- calcite-type FeBO3 (R-3c), -1% uniaxial strain along [0001]: SevenNet-0 (machine-learned potential) mean atomic volume 9 Å^3/atom [measured: unstrained FeBO3 (R-3c): volume 8.95 Å³/atom (diffraction)]
- orthorhombic Mg$_2$VO$_3$ (Immm): MACE-MPA-0 (machine-learned potential) mean atomic volume 10 Å^3/atom
- Ti5Si3 (P63/mcm): r2SCAN mean atomic volume 15 Å^3/atom [measured: volume 15.57 Å³/atom (diffraction)]
- monoclinic Sc$_3$SbTe$_2$ (C2/m), atomic ordering with Immm symmetry: PET-OMat-S (machine-learned potential) mean atomic volume 26 Å^3/atom
- monoclinic C$_2$H$_{12}$F$_6$N$_6$Ti (C2/m): r2SCAN+D3(BJ) mean atomic volume 9 Å^3/atom
- orthorhombic lithium trisilicate (Pbcm): r2SCAN mean atomic volume 12 Å^3/atom [measured: volume 11.95 Å³/atom (298 K, diffraction)]
- monoclinic K$_4$ThS$_4$ (C2/m): SevenNet-l3i5+D3(BJ) (machine-learned potential) mean atomic volume 32 Å^3/atom
- trigonal Ta$_3$WTi$_2$C$_6$ (P$\bar{3}$m1): r2SCAN+SOC mean atomic volume 11 Å^3/atom
- tetragonal NbW$_6$Al (P4/mmm), under biaxial strain of +0.8% in the (001) plane: CHGNet 0.3.0 (machine-learned potential) mean atomic volume 16 Å^3/atom
- SbSBr (P3m1): HSE06+D3 mean atomic volume 29 Å^3/atom [measured: SbSBr (Pnma): volume 26.75 Å³/atom (diffraction)]
- monoclinic GeCu$_3$O$_4$ (Pc): PBEsol mean atomic volume 12 Å^3/atom
- 4H-silver, +2% uniaxial deformation along [11$\bar{2}$0]: MEAM (force field) mean atomic volume 17 Å^3/atom [measured: unstrained Ag (P63/mmc): volume 18.04 Å³/atom (diffraction)]
- trigonal RhC$_6$N$_6$H$_3$ (P$\bar{3}$1m): r2SCAN mean atomic volume 14 Å^3/atom
- cubic Mg$_4$Hf$_4$Cu$_3$AgAu$_4$ (P$\bar{4}$3m): PET-MAD-S 1.6 (machine-learned potential) mean atomic volume 18 Å^3/atom
- hexagonal MgLu$_2$B$_6$ (P6/mmm), ordered P6/mmm structure with 33% unlike-atom pairs: MACE-MPA-0 (machine-learned potential) mean atomic volume 11 Å^3/atom
- tetragonal ScPb$_2$TaO$_6$ (I4/m), at p = 6 GPa: PET-OMAD-S (machine-learned potential) mean atomic volume 13 Å^3/atom
- orthorhombic PtHg$_4$Cu$_3$ (Pmmm): PET-OMAD-S (machine-learned potential) mean atomic volume 16 Å^3/atom
- orthorhombic In$_5$GaAs$_3$Sb$_3$ (Pmm2), under biaxial strain of +0.75% in the (100) plane: PBEsol mean atomic volume 31 Å^3/atom
- rhombohedral Ag$_4$Pt (R$\bar{3}$m): MACE-MPA-0 (machine-learned potential) mean atomic volume 17 Å^3/atom
- famatinite-type In$_3$GaAs$_4$, -1.5% uniaxial deformation along [001]: PET-OMat-S (machine-learned potential) mean atomic volume 28 Å^3/atom
- monoclinic K$_2$TeBr$_4$I$_2$ (C2/m), under biaxial strain of -3% in the (010) plane: r2SCAN mean atomic volume 37 Å^3/atom
- tetragonal Sr$_2$NiReO$_6$ (I4/m): r2SCAN mean atomic volume 12 Å^3/atom [measured: volume 12.17 Å³/atom (diffraction)]
- rhombohedral tellurium (R$\bar{3}$), at p = 1.5 GPa: HSE06+D3 mean atomic volume 32 Å^3/atom [measured: Te (P3221) at ambient pressure: volume 33.77 Å³/atom (diffraction)]
- hexagonal Bi$_2$Si$_3$Se$_9$ (P6$_3$/m): SevenNet-0+D3(BJ) (machine-learned potential) mean atomic volume 29 Å^3/atom
- ScPt5Sb (P4/mmm), +1.2% uniaxial strain along [100]: PET-OMat-S (machine-learned potential) mean atomic volume 18 Å^3/atom
- orthorhombic Ni$_8$Zn$_5$HgGe$_2$ (Cmmm), under biaxial strain of +2.4% in the (001) plane: r2SCAN mean atomic volume 12 Å^3/atom
- L12 Fe$_3$Pt (Pm$\bar{3}$m), under biaxial strain of +1% in the (111) plane: OFR2 mean atomic volume 13 Å^3/atom [measured: unstrained Fe3Pt (Pm-3m): volume 12.97 Å³/atom (diffraction)]
- rhombohedral AgBC$_4$PN$_3$ (R3m), +1.2% uniaxial deformation along [11$\bar{2}$0]: PBEsol mean atomic volume 20 Å^3/atom
- YLuCu2In4 (Amm2): PBEsol mean atomic volume 20 Å^3/atom
- In (Im-3m): SCAN mean atomic volume 27 Å^3/atom [measured: In (I4/mmm): volume 25.49 Å³/atom (diffraction)]
- tetragonal Ta$_8$Ru$_3$Zn (P4/mmm): BEEF-vdW mean atomic volume 17 Å^3/atom
- monoclinic In$_2$F$_3$ (C2/m), under biaxial strain of +0.75% in the (001) plane: PBEsol mean atomic volume 18 Å^3/atom